First-principles data

PtSSe3Zr, nanosheet
functional: GGA-PBE
computed E_g^dir: 0.968 eV

As2HgNa4 in #166, in the Na4HgP2 lattice
functional: PBE0
computed E_g^dir: 2.269 eV

O7ScSi2Y in #5, +2% [100] uniaxial strain
functional: GGA-PBE
computed E_g^dir: 4.861 eV

GeSSe, nanosheet, biaxial strain ε_∥ = -2%
functional: HSE06+D3(BJ)
computed E_g^dir: 1.382 eV

MgO4Sn3 in #8
functional: HSE06@PBE
computed E_g^dir: 2.122 eV

ordered In0.5Ga0.5N in #156, -0.5% [0001] uniaxial strain
functional: GGA-PBE
computed E_g^dir: 0.165 eV
observed: In0.5Ga0.5N (alloy, wurtzite, P63mc): band gap = 1.75 eV (film, 295 K, optical absorption)

rocksalt barium selenide in #225
functional: GW (G0W0@PBE)
computed E_g^dir: 3.396 eV
observed: smallest direct gap = 3.66 eV (NaCl type, single crystal, 2 K, direct gap at X point)

ordered Sn0.5Si0.5O2 in #12
functional: DFT-LDA
computed E_g^dir: 2.537 eV

ZrSiC2 in Cm, -3% uniaxial strain along [001], other dimensions held
functional: GGA-PBE
remark: doubtful: the gap is so narrow that the bands may be crossed or inverted
computed E_g^dir: 0.143 eV

AlB2In3N6 in #8, in the Ga3AlB2N6 lattice
functional: DFT-LDA
computed E_g^dir: 1.104 eV

ordered In0.5Sc0.5N in #156, -1% [1-100] uniaxial strain
functional: GW (G0W0@LDA)
computed E_g^dir: 2.282 eV

C3Si2Sn in #186
functional: HSE06@PBE
computed E_g^dir: 3.442 eV